[r2SCAN meta-GGA] cubic TiMoBe₄ [F4̄3m, No. 216]: atomic volume = 10.6 A^3/atom
[r2SCAN meta-GGA] orthorhombic Zr₂VCr₂Al [Cmcm, No. 63]: ΔE_f = -0.11 eV atom⁻¹
[r²SCAN+rVV10] rhombohedral NbVF₆ [R3̄, No. 148]: computed minimum direct band gap = 0.38 eV
[r2SCAN meta-GGA] orthorhombic Sc₃BeC₄ [Immm, No. 71]: magnetic moment = 0.00 μB per atom
[HSE06 hybrid DFT] RbIF6 [Fm-3m]: magnetic moment = 0.00 μB per atom
[DFT (PBE)] orthorhombic Li₆Sc₃Si₅ [Immm, No. 71]: computed bandgap = 0.00 eV
[DFT (PBEsol)] tetragonal Mg₅Ir₂Pt [I4₁/amd, No. 141], compare: mixture: PBEsol equilibrium volume = 15.77 A^3/atom, PBEsol formation energy = -0.384 eV atom⁻¹
[r2SCAN meta-GGA] orthorhombic beryllium oxide (BeO) [Pbam, No. 55]: atomic volume = 7.0 A^3/atom [measured: BeO (P63mc): volume = 6.90 Å³/atom (diffraction)]